Computed values

Task: estimate the AM05 result for orthorhombic CoRh3Cu4Al8 (Imm2).
Answer: calculated band gap 0.00 eV

Task: estimate the HSE03 result for monoclinic MgLi2SiS4 (C2).
Answer: calculated band gap 4.27 eV

Q: What does r²SCANh give for K2S5 (C2/m)?
A: The calculated band gap is 2.25 eV.

Experimentally, unstrained LiO (P63/mmc) has an optical gap of 3.0 eV (powder, 295 K, UV/Vis diffuse reflectance).
Task: estimate the DD-r²SCANH result for hexagonal dilithium peroxide (+1.5% uniaxial strain parallel to [1-100]).
Answer: calculated band gap 6.62 eV

Task: estimate the HSE06+D3(BJ) result for trigonal HfTa2S2Se4 (P3m1).
Answer: calculated band gap 0.00 eV

Task: estimate the r2SCAN result for orthorhombic NbHfB2 (Amm2).
Answer: calculated band gap 0.00 eV

Task: estimate the rVV10 result for monoclinic C25H23NO (C2).
Answer: calculated band gap 1.90 eV

Q: What does HISS give for Ba2MnP2O8 (C2/m) (-1.6% biaxial strain in the (001) plane)?
A: The calculated band gap is 4.41 eV.